DFT results

orthorhombic F4Ir [Fdd2], under biaxial strain of +0.5% in the (100) plane | r2SCAN | volume 12.8 Å³/atom
tetragonal MnOsTa2 [P4/mmm] | PBEsol | volume 14.8 Å³/atom
tetragonal ordered CaZr0.75Ti0.25O3 [P4/mmm], at p = 2 GPa | r2SCAN | volume 13.2 Å³/atom
tetragonal BaCdGa2Pt [I-4m2], [110] axis strained uniaxially by -0.75% | MACE-MPA-0 (machine-learned potential) | volume 23.4 Å³/atom
delta-GaSe [P63mc], [1-100] axis strained uniaxially by +1.2% | PET-OMAD-S+D3(BJ) (machine-learned potential) | volume 23.0 Å³/atom; vs measured: unstrained GaSe (P63mc): volume = 24.41 Å³/atom (diffraction)
Ni2In-type MnNiSi, at p = 3 GPa | r2SCAN (remark: doubtful) | volume 11.7 Å³/atom
tetragonal AuZr3 [P4/mmm] | r2SCAN | volume 21.6 Å³/atom; vs measured: AuZr3 (Pm-3n): volume = 20.64 Å³/atom (diffraction)
tetragonal SeZn [P42/mnm] | PBEsol+D3(BJ) | volume 22.8 Å³/atom; vs measured: SeZn (F-43m): volume = 22.76 Å³/atom (diffraction)
orthorhombic MnNbTa [Imma], alternating spin-up and spin-down (001) planes | PBEsol | volume 15.5 Å³/atom
tetragonal Co5Ir4Ni [P4/mmm] | PBEsol | volume 11.9 Å³/atom
tetragonal Au2LuO4 [I41/a] | MACE-MPA-0 (machine-learned potential) | volume 12.6 Å³/atom
tetragonal AsIn3Sb2 [I4/mmm] | PBEsol | volume 25.7 Å³/atom